Computed values

Compound; Symmetry; Case; Functional; Remark; Result; lab value
O4 Ru1 Ti1; #14; (010)-plane biaxial strain: +3%; MACE-MPA-0 (machine-learned potential); -; cell volume per atom 10.3 A^3/atom; -
GeSi3; P2/m; -1% uniaxial strain along [100]; GFN1-xTB (tight binding); without LO-TO splitting; maximum zone-center phonon frequency (no LO-TO splitting) 445 cm^-1; Si0.75Ge0.25 (diamond-type random alloy, Fd-3m): highest zone-centre phonon = 502 cm⁻¹ (film, 300 K, Raman scattering)
Al2 Si2 Sr1; #164; -; PW91; -; density of states within about 0.2 eV of the Fermi energy 0.132 states/eV per atom; -
chalcopyrite ZnSnP2; I-42d; +3% uniaxial strain along [001], other dimensions held; SevenNet-0 (machine-learned potential); -; "strain energy 5.645 meV per atom; axial stress under uniaxial loading (tensile positive) 2.534 GPa"; -
O4 Ti1 Zr1; #166; at a pressure of 3 GPa; DFT-PBE; -; electron effective mass m* 0.98 mₑ; -
ReO3-type WO₃; -; (110)-plane biaxial strain: -3%; PET-OMAD-S (machine-learned potential); -; cell volume per atom 13.3 A^3/atom; unstrained WO3 (P21/c): volume = 13.22 Å³/atom (diffraction)
Ag1 Al1; #12; -; DFT-r2SCAN; -; "density of states within about 0.2 eV of the Fermi energy 0.349 states/eV per atom; mean magnitude of the group velocity on the Fermi surface 9.887 10⁵ m/s"; -
HfZrN2; P-6m2; -; DFT-PBEsol; -; density of states within about 0.4 eV of the Fermi energy 0.256 states/eV per atom; -
CaF2-type NiSi₂; -; (001)-plane biaxial strain: +1.5%; DFT-PBE; -; "density of states within about 0.2 eV of the Fermi energy 0.301 states/eV per atom; mean magnitude of the group velocity on the Fermi surface 6.807 10⁵ m/s; strain energy 1.815 meV per atom; mean in-plane stress σ_∥ (positive = tensile) 1.613 GPa"; -
B1 NaH; -; +1.2% [001] uniaxial strain; DFT (LDA); doubtful; harmonic mean of the directional hole effective masses 1.364 mₑ; -
Hg1 S1; #186; -; CHGNet 0.3.0 (machine-learned potential); -; cell volume per atom 27.0 A^3/atom; Hg1 S1 (F-43m): volume = 25.05 Å³/atom (diffraction)
C1 Si1; #156; -; DFT-PBEsol; -; ΔE_f -0.27 eV per atom; C1 Si1 (phase not stated): formation enthalpy = -15 kcal/mol (298 K)
Al1 Ir1 Ru1 Ti1; #99; -1.5% [001] uniaxial strain; PET-MAD-S 1.6 (machine-learned potential); -; lowest Γ-point phonon frequency excluding acoustic modes (imaginary reported as negative) 130.7 cm^-1; -
B1 P2 Sb1; #156; -; PET-MAD-S 1.6 (machine-learned potential); without LO-TO splitting; maximum zone-center phonon frequency (no LO-TO splitting) 647 cm^-1; -
tetragonal Tl₂Ba₂CuO₆; -; (100)-plane biaxial strain: +0.75%; DFT-PBE; doubtful; out-of-plane strain normal to (100) -0.503 %; -
Mo1 Se6 Ta1 V2; #146; -; MS2; doubtful: it includes the strain energy of another functional's geometry; ΔE_f -0.66 eV per atom; -
TiNbCo4; Pmma; +2.4% biaxial strain in the (010) plane, other dimensions held; PET-OMat-S (machine-learned potential); -; "strain energy 18.70 meV per atom; mean in-plane stress σ_∥ (positive = tensile) 9.336 GPa"; -
Mg1 O2 Zn1; #156; (0001)-plane biaxial strain: +1.5%; HSE06@PBE; -; calculated electronic band gap 3.57 eV; Mg0.5Zn0.5O (alloy): band gap = 4.5 eV (film, metastable solid solution)
Cu1 Ni1 Sn2; #58; -; RPBE; -; cell volume per atom 18.8 A^3/atom; -
Ag1 Al5 Au1 Cu3; #8; (100)-plane biaxial strain: -3%; PET-OMat-S (machine-learned potential); -; "strain energy 15.48 meV per atom; mean in-plane stress σ_∥ (positive = tensile) -5.239 GPa"; -
Ge1 Si1 W1; #72; -2.4% [010] uniaxial strain; DFT-PBEsol; -; cell volume per atom 13.9 A^3/atom; -
B1 Ga1 In2 P4; #6; applied [010]–[001] shear of +3%; HSE06@PBE; -; calculated electronic band gap 0.80 eV; -
As1 Bi2 Ga2 In1; #8; -; DFT-r2SCAN; -; cell volume per atom 30.6 A^3/atom; -
Mo2 S3 Se1; -; ultrathin sheet; SCAN; -; electron effective mass m* 0.44 mₑ; -